[PBEsol, for the best-conducting or the mean polarisation] AuSc₂ in Pnma, wavelength: 633, thickness: 10 (remark: above a zero of ε1 at 0.63 eV that is too damped to count): lowest plasmon energy (best-conducting or mean polarization) = 13.26 eV
[PET-OMAD] MoScSi in P-62m: isochore slope dP/dT at 300 K computed with a machine-learned force field = 3.71 MPa/K
[r2SCAN meta-GGA] ZnHf₂ in I4/mmm: intrinsic resistivity at 300 K = 30.9 uOhm cm
[HSE06 hybrid DFT] RbNaO in P4/nmm: theoretical minimum direct band gap = 3.93 eV
[r2SCAN+D4] ThNCl in P4/nmm: calculated density = 8.07 g/cm3, E_hull (compound itself excluded from the hull) = -323 meV per atom
[r2SCAN+rVV10] Hg₂Sb₃Br in C2/c: atomic volume = 31.3 Å3/atom
[r2SCAN+rVV10] Th₅SiSb₃ in P6₃/mcm: net spin moment = 0.00 μB/atom
[r2SCAN meta-GGA] AlTmB₄ in Pbam: atomic volume = 9.9 Å3/atom
[r2SCAN+rVV10 with independent particles and G0W0's gap, where absorption reaches 1 per μm] Al₂TeO₆ in P-31m: absorption onset (α = 1 μm⁻¹) = 4.70 eV
[r2SCAN meta-GGA] ScNiSn in F-43m: line resistivity at 8 nm linewidth and 300 K (square cross-section, r2SCAN) = 53.7 uOhm cm
[r2SCAN+rVV10] Hg₂Zn₂S₃O₁₂ in Cc: net spin moment = 0.00 μB/atom
[a calculation of effective masses (r2SCAN on HSE06's structure, without spin-orbit coupling)] Ga₂SrO₄ in Fd-3m: average effective mass of holes = 3.80 m₀, electron density-of-states effective mass = 0.30 m₀, lightest principal electron mass = 0.31 m₀, maximum directional electron effective mass = 0.31 m₀, energy of the next band above the CBM at the same k-point, relative to the CBM = 3.55 eV, hole DOS mass = 10.57 m₀
[r2SCAN meta-GGA] Nb₈Li₃Na₅O₂₄ in R3: net spin moment = 0.00 μB/atom
[at 1064 nm, r2SCAN carried to HSE06's gap by Miller's rule] BiY₃O₄Cl₄ in Pmm2, wavelength: 1064: maximum phase-matched d_eff at 1064 nm = 1.07 pm/V, squared phase-matched non-linear coefficient over refractive index cubed at 1064 nm = 0.131 pm²/V², Kurtz–Perry effective NLO coefficient dKP at a fundamental wavelength of 1064 nm = 1.35 pm/V, maximum SHG coefficient d for parallel pump and harmonic polarizations at 1064 nm = 1.75 pm/V
[DFT (PBEsol)] Ni₂LaP₂ in I4/mmm: intrinsic resistivity at 300 K = 23.4 uOhm cm [lab value: resistivity 152 μΩ cm (polycrystal, 300 K, four-probe ac)]
[r2SCAN, on the structure from HSE06] P₄O₇ in P1: ε∞ (r2SCAN) = 2.54
[r2SCAN meta-GGA] Ba₃CoC₃N₃ in P6₃/m: calculated density = 4.43 g/cm3, E_hull (compound itself excluded from the hull) = -145 meV per atom, cohesive energy (E_coh) = 5.54 eV per atom
[r2SCAN+D4] CdCu₂GeF₈ in Cmmm: atomic volume = 13.0 Å3/atom
[r2SCAN+rVV10] Au₃Na₇O₂ in I4/mmm: formation energy = -0.75 eV per atom
[r2SCAN meta-GGA] CdHoCsTe₃ in Cmcm (remark: 4f moments left out): net spin moment = 0.00 μB/atom
[r2SCAN+rVV10] Ti₂PbCaO₆ in Pmc2₁: theoretical band gap = 2.39 eV
[RPBE] SnZn₃Cu₂Pd₂ in R-3m, compare: mixture: V_RPBE = 15.44 Å3/atom, formation energy computed using the RPBE functional = -0.254 eV per atom
[r2SCAN meta-GGA] La2Sn2O7 in Fd-3m: calculated density = 6.75 g/cm3, E_hull (compound itself excluded from the hull) = -120 meV per atom, cohesive energy (E_coh) = 5.93 eV per atom
[a learned potential, which relaxed it where DFT didn't] Na2AgSn in C2/m: V (MLIP-relaxed) = 26.01 Å3/atom, formation energy E_f from a purely MLIP-based relaxation = -0.004 eV per atom, distance to the convex hull for the structure optimised solely with a machine-learnt potential = 159 meV per atom